{"compound": "Cd4S3Se", "space_group": "P3m1, trigonal", "method": "GGA-PBEsol", "density [g/cm³]": 5.056, "mean distance to the nearest neighbour [Å]": 2.539, "lattice constant a [Å]": 4.171, "lattice constant c [Å]": 13.62, "mean distance from the Cd site to its 4 nearest neighbours [Å]": 2.555}
{"compound": "AlB6N7", "space_group": "Fmm2, orthorhombic", "system": "at 1 GPa", "method": "PBE+D3(BJ)", "hole mass (harmonic mean over directions) [m_e]": 1.151}
{"compound": "CrSb2", "space_group": "Pnn2", "system": "-2.4% uniaxial strain along [010]", "method": "GGA-PBEsol", "net moment [μB per atom]": 0.00, "experimental value": "unstrained CrSb2 (I4/mcm): saturation moment per atom 0.4 μB (saturation moment)"}
{"compound": "K2CO3 (potassium carbonate)", "space_group": "P63/mmc, hexagonal", "method": "GGA-PBE", "calculated band gap [eV]": 3.30}
{"compound": "TaWMoN3", "space_group": "R3, rhombohedral", "system": "+1.5% biaxial strain in the (0001) plane", "method": "GGA-PBE", "density of states within about 0.2 eV of the Fermi level [states/eV per atom]": 0.518, "energy relative to the unstrained cell [meV/atom]": 9.537, "mean in-plane stress, positive in tension [GPa]": 9.424}
{"compound": "VHfTa2Si2", "space_group": "Amm2", "system": "at 6 GPa", "method": "r²SCAN", "lattice constant a [Å]": 4.396, "lattice constant b [Å]": 3.496, "lattice constant c [Å]": 12.16, "density [g/cm³]": 11.50, "mean distance to the nearest neighbour [Å]": 2.558}
{"compound": "Zn2SSe", "space_group": "P3m1, trigonal", "system": "+1.5% biaxial strain in the (0001) plane, other dimensions held", "method": "Stillinger-Weber (force field)", "energy relative to the unstrained cell [meV/atom]": 5.287, "mean in-plane stress, positive in tension [GPa]": 2.561}
{"compound": "HfTa2C3", "space_group": "Immm, orthorhombic", "method": "GGA-PBEsol", "calculated band gap [eV]": 0.00}
{"compound": "NbFeP", "space_group": "F-43m", "method": "BLYP", "hole mass (harmonic mean over directions) [m_e]": 0.940, "shear modulus (Hill average) [GPa]": 91.59, "Young's modulus (Hill average) [GPa]": 235.5, "elastic constant C11 [GPa]": 304.7, "elastic constant C12 [GPa]": 122.6}
{"compound": "PtMg2", "space_group": "Fm-3m, cubic", "system": "on the lattice of PtIn2", "method": "GGA-PBEsol", "density of states within about 0.2 eV of the Fermi level [states/eV per atom]": 0.303, "mean Fermi velocity [10⁵ m/s]": 9.758}
{"compound": "Hf2TiO6", "space_group": "Immm, orthorhombic", "method": "DFT-LDA", "calculated band gap [eV]": 1.54}
{"compound": "orthorhombic platinum silicide", "system": "-1.2% biaxial strain in the (001) plane", "method": "PET-OMat-S (machine-learned potential)", "energy relative to the unstrained cell [meV/atom]": 4.041, "mean in-plane stress, positive in tension [GPa]": -3.608}
{"compound": "Sr2AlSbO6", "space_group": "Fm-3m", "system": "+0.75% uniaxial strain along [110]", "method": "GGA-PBE", "mean electron mass [electron masses]": 0.27}
{"compound": "Ni4CuSn5", "space_group": "P4/m, tetragonal", "method": "DFT-LDA", "volume [Å³ per atom]": 15.7}
{"compound": "CaMgCl4", "space_group": "P2/m", "method": "r2SCAN+rVV10", "volume [Å³ per atom]": 24.8}
{"compound": "HfTiSi2", "space_group": "Cmmm, orthorhombic", "method": "GGA-PBE", "density of states within about 0.2 eV of the Fermi level [states/eV per atom]": 0.492, "mean Fermi velocity [10⁵ m/s]": 4.056}